Calculated properties

MnGe2Te4 [R-3m] was studied in r²SCAN+U+rVV10, where its volume equals 27.3 Å³/atom.
The (001) surface plane of magnesium selenite (MgSeO3) [Pnma] was studied in r²SCAN+rVV10, where its ionization energy equals 6.68 eV.
Ir2ZnSi (iridium zinc silicide) [P4/mmm] was studied in r²SCAN, where its net magnetic moment equals 0.00 μB/atom.
The (0001) surface plane of BiNi4O8 (bismuth nickel oxide) [R-3m] was studied in the study of adsorption in BEEF-vdW (on RPBE's structures), where its spread of the adsorption energy of H over BEEF-vdW's ensemble equals 0.19 eV, its spread of the adsorption energy of O over BEEF-vdW's ensemble equals 0.49 eV and its spread of the adsorption energy of H less that of O over BEEF-vdW's ensemble equals 0.63 eV.
Within r²SCAN, the (110) surface plane of fcc indium is found to have a work function of 3.95 eV. Measurements on In (I4/mmm) find a work function of 4.09 eV (polycrystal, photoelectric effect).
Within r²SCAN, the Ta-W compound Ta5W4 [I4/mmm] is found to have a shear modulus of 73 GPa and a Young's modulus of 200 GPa.
Mg2Si2AsP3 [C2] was studied in r²SCAN, where its electronic permittivity by r2SCAN equals 7.97.
The (110) surface plane of ordered W0.25Mo0.75 [Fm-3m] was studied in r²SCAN, where its adsorption energy of H2O by r2SCAN equals -0.68 eV, its adsorption energy of NH3 by r2SCAN equals -1.06 eV and its adsorption energy of H2O less that of NH3 by r2SCAN equals 0.376 eV.
Interstitial Na in Ba4Ti3O10 [Fmm2] was studied in r²SCAN, against HSE06's band edges (remark: with a trapped carrier that spread in a larger cell), where its defect's donor level, below the conduction-band bottom equals 0.38 eV and its defect's deepest level, from the nearer band edge equals 0.38 eV.
Within a fit to the RPA's screening (on r²SCAN's bands), powellite (calcium molybdate) is found to have an inverse range of the screening of 1.42 Å⁻¹.
Ba2(C3O3N3)(OCN) [P-1] was studied in an estimate of Ce³⁺'s light (PBEsol ΔSCF and a learned potential's force constants, scaled to measurement), where its estimated energy of Ce³⁺'s 5d-4f emission equals 3.59 eV.
the Mg-Ag-Sn compound Mg2Ag5Sn [Pbam] was studied in MS2, where its net magnetic moment equals 0.00 μB/atom.